crystal	space group	system	theory	remark	result	experiment
orthorhombic cobalt bromide (CoBr2)	Pnnm	-	r2SCAN+rVV10	-	maximum local magnetic moment 2.53 μB; magnetization 0.00 T; ferromagnetic stabilization energy relative to the lowest competing magnetic order -60 meV per magnetic atom	CoBr2 (hexagonal, P-3m1): ordered moment 2.8 μB (for Co, neutron diffraction)
TaVC2	R-3m	no spin	r2SCAN meta-GGA	-	volumetric mass density 10.54 g cm⁻³; Fermi-level density of states 0.382 per eV per atom	-
FeTaO4	P-1	-	r2SCAN+U+rVV10	-	bulk modulus B 188 GPa	-
NaLiSrS2	P3m1	-	HSE06 hybrid DFT	-	calculated direct gap Eg^dir 4.40 eV	-
Mn3FeAl11	P1	-	r2SCAN meta-GGA	-	bulk modulus B 102 GPa	-
monoclinic indium tantalum oxide (InTaO)	Cm	-	r2SCAN meta-GGA	-	volumetric mass density 9.96 g cm⁻³; cohesive energy 5.82 eV atom⁻¹; Fermi-level density of states 0.32 per eV per atom	-
Ni3IrO5	P-1	-	r2SCAN+U	-	mean atomic volume 10.2 Å3/atom	-
tetragonal FePO4	P-42c	-	r2SCAN+U	-	bulk modulus B 58 GPa	FePO4 (P3121): bulk modulus 24.2 GPa (high-pressure neutron powder diffraction)
LuCu3CrTc3O12	R-3	-	r2SCAN+U, by a search for non-collinear orders	-	net magnetic moment (non-collinear calculation) 3.49 μB per formula unit	-
monoclinic lanthanum zirconium fluoride (LaZrF7)	C2/m	-	r2SCAN+rVV10	-	net magnetic moment μ 0.00 μ_B/atom	-
orthorhombic Sr2MgO2(SO4)	Pmma	-	r2SCAN meta-GGA	-	volumetric mass density 4.19 g cm⁻³; E_compound − E_competing phases 76 meV per atom; cohesive energy 5.10 eV atom⁻¹	-
monoclinic Nb-Fe-Ru-Al compound NbFe4Ru2Al5	P2/m	-	r2SCAN meta-GGA	-	bulk modulus B 155 GPa	-
monoclinic barium lanthanum niobium arsenide (Ba2La2NbAs5)	C2	-	r2SCAN meta-GGA	-	mean atomic volume 30.1 Å3/atom	-
tetragonal LaNdAcMnPO3Te	P4/nmm	-	HSE06 hybrid DFT	-	volumetric mass density 6.81 g cm⁻³; E_compound − E_competing phases 7 meV per atom	-
monoclinic Ge3As2Se3	C2	-	r2SCAN+rVV10	-	volumetric mass density 5.04 g cm⁻³; E_compound − E_competing phases 39 meV per atom; cohesive energy 3.48 eV atom⁻¹	-
NiTi2V2N3	P21/m	-	r2SCAN meta-GGA	-	maximum local magnetic moment 1.26 μB	-
tetragonal manganese tantalum oxide (Mn2TaO6)	P42nm	-	a test of r2SCAN's magnetic order (no splitting calculated)	-	mean AM spin splitting at the HSE06 level 0.000 eV	-
monoclinic Mg-Zr-Cr compound Mg2ZrCr	P21/m	-	r2SCAN meta-GGA	-	formation energy 0.11 eV atom⁻¹	-
rhombohedral thallium gallium oxide (TlGaO3)	R-3	-	HSE06 hybrid DFT	-	calculated direct gap Eg^dir 1.77 eV	-
monoclinic CuInSn2SiN4	P21/c	-	r2SCAN+rVV10	-	formation energy -0.29 eV atom⁻¹	-
rhombohedral CaScCF	R3m	-	r2SCAN meta-GGA	-	net magnetic moment μ 0.00 μ_B/atom	-
tetragonal Fe-Ni compound Fe3Ni	P4/mmm	(110)-oriented surface	r2SCAN meta-GGA	-	surface energy γ 2.58 J/m2	-
monoclinic gold indium molybdenum sulfide (AuInMoS4)	P2	-	r2SCAN+rVV10	-	mean atomic volume 22.8 Å3/atom	-
hexagonal yttrium gallium nitride (YGa3N4)	P63/mmc	-	r2SCAN meta-GGA	-	formation energy -0.66 eV atom⁻¹	-
MnFe2CoBe8	P-4m2	-	r2SCAN meta-GGA	-	bulk modulus B 140 GPa	-
orthorhombic chromium boride (Cr5B4)	Pnma	-	r2SCAN meta-GGA	-	calculated E_gap 0.00 eV	-
Mn(SCN)2	C2/m	(110) surface	r2SCAN+rVV10	-	surface energy γ 0.24 J/m2	-
triclinic copper cobalt indium oxide (CuCoInO4)	P1	-	r2SCAN+U	the magnetic order is undecided	net magnetic moment μ 0.08 μ_B/atom	-
hexagonal lead tantalum sulfide (PbTaS2)	P63/mmc	-	r2SCAN+rVV10	-	mean atomic volume 21.6 Å3/atom	-
monoclinic scandium carbide (Sc5C2)	C2/m	compare: mixture	BEEF-vdW against the same mixture relaxed again	-	E(compound) − E(competing-phase mixture) in BEEF-vdW 10 meV per atom	-
trigonal Mg-Ti compound Mg2Ti3	P-3m1	-	r2SCAN meta-GGA	-	mean atomic volume 19.0 Å3/atom	-
monoclinic bismuth sulfide (Bi3S5)	P21/m	-	r2SCAN+rVV10	-	mean atomic volume 24.5 Å3/atom	-